First-principles data

TiGe in F-43m, lattice fixed to that of SnGe
functional: HSE06 hybrid DFT
computed energy band gap: 0.9 eV

As2P5I3 in Cm, at 4 GPa
functional: DFT-LDA
remark: doubtful
near-Fermi-level density of states (DOS, window half-width ≈ 0.2 eV): 0.328 states/eV per atom

cubic CsO4Cl in F-43m, +2.4% biaxial strain parallel to (111)
functional: SevenNet-l3i5 (machine-learned potential)
strain energy per atom: 1.110 meV per atom
average in-plane stress (σxx + σyy)/2 (tensile > 0): 0.331 GPa

IrAl4 in C2/m, pressurized to 10 GPa
functional: DFT-LDA
near-Fermi-level density of states (DOS, window half-width ≈ 0.2 eV): 0.304 states/eV per atom

NiI2, sheet
functional: DFT-LDA
largest local magnetic moment (spin contribution): 1.142 Bohr magnetons

Ga3PAsSb in Imm2
functional: r2SCAN+rVV10
E_form: -0.3 eV/atom

RuIr in P-6m2
functional: DFT (PBE)
near-Fermi-level density of states (DOS, window half-width ≈ 0.2 eV): 0.965 states/eV per atom
mean carrier speed at the Fermi energy: 5.110 10⁵ m/s

rutile GeO2, +3% biaxial strain parallel to (001)
functional: rigid-ion Morse (force field)
strain energy per atom: 23.29 meV per atom
average in-plane stress (σxx + σyy)/2 (tensile > 0): 12.18 GPa

In5Sb4As in R3m, -3% uniaxial strain along [0001]
functional: PET-OMat-S (machine-learned potential)
volume per atom: 35 Å3/atom

Mn2SnTiO6 in R3
functional: rigid-ion Morse (force field)
bulk modulus: 140 GPa

MnFeCo3Ni3 in R-3m, biaxially strained by +1.6% in the (0001) plane, cell otherwise fixed
functional: DFT (PBEsol)
net magnetization: 1.5 Bohr magnetons per atom

Ga8Te2Se5S in P3m1
functional: HSE06@PBE
computed energy band gap: 1.0 eV

Pb2SnTiO6 in P4mm
functional: DFT (PBE)
E_form: -1.8 eV/atom

MnFe2Co2Ni7 in P-4m2
functional: MEAM (force field)
lowest ω_opt(Γ) (< 0 if imaginary): 101.2 cm^-1

In2GaN2As in P3m1
functional: DFT (PBEsol)
near-Fermi-level density of states (DOS, window half-width ≈ 0.2 eV): 0.226 states/eV per atom

Co in Fm-3m
functional: DFT (PBE)
single-crystal elastic constant C12: 173.1 GPa
single-crystal elastic constant C44: 147.7 GPa
largest local magnetic moment (spin contribution): 1.736 Bohr magnetons
lab value: C12 = 160 GPa (298 K), C44 = 92 GPa (298 K); Co (cubic close-packed (fcc), nanocrystalline, Fm-3m): ordered moment = 1.8 μB (film, 21.6 nm, for Co, 300 K, SQUID magnetometry)

BaFe2S4 in P6322, -1% uniaxial strain along [11-20]
functional: PET-OMat-S (machine-learned potential)
strain energy per atom: 0.132 meV per atom
σ (uniaxial, tension positive): -0.170 GPa

Al4Se3S in P3m1, -1.5% biaxial strain in the (0001) plane, other dimensions held
functional: PBE+D3(BJ)
mean nearest-neighbour distance: 2.403 angstrom
distance from selenium to the closest atom in its first coordination shell: 2.425 angstrom
longest Se bond length in the first coordination shell: 2.426 angstrom

ordered Sc0.8In0.2N in C2/m
functional: DFT-LDA
lowest ω_opt(Γ) (< 0 if imaginary): 133.6 cm^-1

Al8Te3Se3S2 in Pm
functional: PET-OMAD-S+D3(BJ) (machine-learned potential)
volume per atom: 25 Å3/atom

LiLaHfZrO6 in I-4
functional: RPBE
computed energy band gap: 3.5 eV

BaSrTi2O6 in P4/mmm
functional: DFT-LDA
remark: doubtful: the cells may differ in a second way, such as a distortion that only some of them made, so their differences needn't come from the stated change
E − E(Pmm2 ordering): 3.321 meV per atom

Na5LiSe6 in Amm2
functional: PET-OMat-S (machine-learned potential)
remark: doubtful
volume per atom: 26 Å3/atom

Pb2HfTiO6 in Fm-3m, +2.4% axial strain in the [110] direction
functional: LDA+U
effective mass of electrons: 0.28 mₑ

B5N2As3 in Imm2
functional: GFN1-xTB (tight binding)
volume per atom: 10 Å3/atom

Li3PS4 in I-42m, +2% axial strain in the [110] direction
functional: optB88-vdW
lowest ω_opt(Γ) (< 0 if imaginary): 93.60 cm^-1

ordered Sc0.5Ga0.5N in P-6m2, lattice fixed to that of ScAlN2
functional: rev-vdW-DF2
computed energy band gap: 0.7 eV

InS in P63/mmc
functional: SevenNet-0+D3(BJ) (machine-learned potential)
volume per atom: 26 Å3/atom
lab value: InS (Pnnm): volume = 23.29 Å³/atom (diffraction)

ZrO2 in P42/nmc, -3.6% biaxial strain in the (001) plane, other dimensions held
functional: DFT (PBEsol)
computed energy band gap: 4.2 eV
lab value: unstrained ZrO2 (tetragonal, P42/nmc): band gap = 5.8 eV

NaC12 in P6/mmm
functional: vdW-DF-cx
volume per atom: 10 Å3/atom

BAs in F-43m, on the lattice of BP
functional: WC
hole conductivity effective mass (directional harmonic mean): 0.231 mₑ

Ti4W2AlSn in R-3m
functional: r2SCAN meta-GGA
near-Fermi-level density of states (DOS, window half-width ≈ 0.2 eV): 0.444 states/eV per atom